{"compound": "Al₂O₃", "space_group": "R3m, #160", "method": "PBEsol", "remark": "without LO-TO splitting", "highest-frequency Γ mode without LO–TO splitting [cm^-1]": 838, "measured": "Al2O3 (corundum, R-3c): highest zone-centre phonon 751 cm⁻¹ (ceramic, Raman backscattering)"}